DFT results

Within rev-vdW-DF2, trigonal Ba2SnTe3 (space group No. 164) (remark: without LO-TO splitting) is found to have a highest-frequency Γ mode without LO–TO splitting of 127 cm-1. hcp Ni ([1-100], [11-20] shear strain component = +3%) was studied in HSE12, where its calculated VBM–CBM gap equals 0.00 eV. Experimentally, unstrained Ni (Fm-3m) has a band gap of 0 eV (a metal, no gap). Ca6S5 (space group C2/m) was studied in PET-MAD-S 1.6+D3(BJ) (machine-learned potential), where its formation energy per atom equals -2.29 eV atom⁻¹. Within PET-MAD-S 1.6 (machine-learned potential), monoclinic C3V4 (space group No. 12) is found to have an average volume per atom of 9.8 Å³ per atom. Rb3Li2I5 (space group Immm) was studied in r²SCAN, where its calculated VBM–CBM gap equals 4.22 eV. Within PET-OMat-S (machine-learned potential), AuSiAs (space group R3m) is found to have a formation energy per atom of -0.08 eV atom⁻¹. Within GGA-PBEsol, BaLaNO (space group R3m) is found to have a calculated lowest direct bandgap of 0.861 eV. Within r²SCAN, monoclinic BrCl4Fr2Na3 (space group No. 8) is found to have an electron effective mass m* of 0.37 m_0. tetragonal MoPt6Zn (space group No. 123) was studied in HSE, where its bulk modulus K equals 256 GPa. rhombohedral KMg4Sb3 (space group No. 166) (+3% (0001) biaxial strain, out-of-plane dimension fixed) was studied in mTASK, where its calculated VBM–CBM gap equals 1.82 eV. monoclinic Si4TaTi (space group No. 8) was studied in rMS-RPBEl (remark: doubtful: it includes the strain energy of another functional's geometry), where its formation energy per atom equals -0.05 eV atom⁻¹. orthorhombic ordered GaP0.6As0.4 (space group No. 44) was studied in PET-OMAD-S (machine-learned potential), where its bulk modulus K equals 72 GPa. Within optB86b-vdW, hexagonal C2Hf4SeSn (space group No. 187) is found to have an electronic density of states near the Fermi level (within about 0.2 eV) of 0.325 states/eV per atom. Within PET-MAD-S 1.6 (machine-learned potential), orthorhombic H3K2Rb (space group No. 71) is found to have an average volume per atom of 25.1 Å³ per atom. Zr2Mo2C3Si (space group Imm2) was studied in GGA-PBEsol, where its lowest zone-centre optic mode frequency (negative when imaginary) equals 39.36 cm-1. Within r²SCAN, Ti2RuNiAl2 (space group P-6m2) is found to have a mass per unit volume of 5.997 g/cm³, a mean nearest-neighbour distance of 2.519 Å, a unit-cell parameter a of 4.336 Å, a c of 5.262 Å and an average of the 11 shortest interatomic distances from the Ru site of 2.694 Å. tetragonal CRu2YZn2 (space group No. 123) was studied in HSE, where its calculated VBM–CBM gap equals 0.00 eV. Within HSE, hexagonal BaBrHO (space group No. 186) is found to have a formation energy per atom of -2.15 eV atom⁻¹. trigonal Hf2SSe2Te (space group No. 156) was studied in vdW-DF-cx, where its electronic density of states near the Fermi level (within about 0.2 eV) equals 0.205 states/eV per atom. Within r²SCAN+D3(BJ)-ATM, monoclinic Ga2S3SeZn (space group No. 8) is found to have an average high-frequency dielectric constant of 5.834 and an orientationally averaged refractive index in the long-wavelength limit of 2.415. Within GGA-PBEsol, cubic FePd7 (space group No. 225) is found to have an electronic density of states near the Fermi level (within about 0.2 eV) of 1.279 states/eV per atom, a near-EF spin polarization of -35.64 %, a modulus of rigidity (Hill average) of 71.88 GPa, an E_VRH of 192.8 GPa, an elastic stiffness coefficient c11 of 259.5 GPa and an elastic stiffness coefficient c12 of 172.8 GPa. Within r²SCAN, monoclinic AsH4Sb3Sr4 (space group No. 8) is found to have a mass per unit volume of 4.313 g/cm³, a mean nearest-neighbour distance of 2.052 Å, a unit-cell parameter a of 9.200 Å, a lattice parameter b of 9.952 Å, a c of 7.622 Å and a lattice parameter β (conventional cell) of 118.7 degrees. Within SevenNet-0 (machine-learned potential), rhombohedral Al2As4Ga5Sb3 (space group No. 160) (-1.5% (10-10) biaxial strain, out-of-plane dimension fixed) (remark: without LO-TO splitting) is found to have a highest-frequency Γ mode without LO–TO splitting of 338 cm-1. orthorhombic AlIn4N3P2 (space group No. 44) was studied in PET-MAD-S 1.6 (machine-learned potential), where its modulus of rigidity (Hill average) equals 45.94 GPa, its E_VRH equals 120.4 GPa, its frequency of the highest optical mode at Γ in the computed cell equals 556.7 cm-1, its energy of mixing ΔE_mix (reference states: In4AlP5 and In4AlN5, both in space group Imm2) equals 153.5 meV atom⁻¹, its Poisson's ratio from the Hill-averaged bulk and shear moduli equals 0.310 and its Vickers hardness predicted by an empirical model equals 6.937 GPa. Within GGA-PBEsol, VOsSb (space group F-43m) is found to have a lowest zone-centre optic mode frequency (negative when imaginary) of 191.7 cm-1. monoclinic S4SnTi (space group No. 8) was studied in DFT-LDA, where its average volume per atom equals 19.8 Å³ per atom. hexagonal CCaFO3Rb (space group No. 187) was studied in DFT-LDA (remark: without LO-TO splitting), where its highest-frequency Γ mode without LO–TO splitting equals 1495 cm-1. Within evGW0@r²SCAN, monoclinic SSb4Se4Te (space group No. 10) is found to have a calculated VBM–CBM gap of 0.28 eV. tetragonal HfNbO4 (space group No. 119) (P = 12 GPa) was studied in SCAN, where its calculated VBM–CBM gap equals 0.00 eV. Within MACE-MPA-0 (machine-learned potential), tetragonal AgO4Re (space group No. 82) (remark: without LO-TO splitting) is found to have a highest-frequency Γ mode without LO–TO splitting of 916 cm-1. When AgO4Re (I41/a) is measured, the highest zone-centre phonon is 943 cm⁻¹ (powder, Raman). Within r²SCAN, monoclinic KLiS2Sn (space group No. 12) is found to have an electron effective mass m* of 0.34 m_0. tetragonal AuV (space group No. 129) (at the lattice parameters of TiAu) was studied in r²SCAN, where its electronic density of states near the Fermi level (within about 0.2 eV) equals 0.694 states/eV per atom, its ⟨vF⟩ equals 3.648 10⁵ m/s, its near-EF spin polarization equals 22.24 % and its largest on-site spin moment equals 0.968 Bohr magnetons.